Computed values

Q: What does DFT (r2SCAN) give for ScCoSi [P4/nmm]?
A: The bulk modulus K is 122 GPa.

Q: What does r2SCAN+rVV10 give for ZrSeS [P2<sub>1</sub>/m]?
A: The bulk modulus K is 34 GPa.

Q: What does r2SCAN+rVV10 give for tetragonal KN<sub>3</sub> [I4/mcm]?
A: The bulk modulus K is 27 GPa.
Experimentally, KN3 (I4/mcm) has a bulk modulus of 18.6 GPa (powder, X-ray equation of state).

Task: estimate the r2SCAN+rVV10 result for RbCaAs [P4/nmm].
Answer: bulk modulus K 24 GPa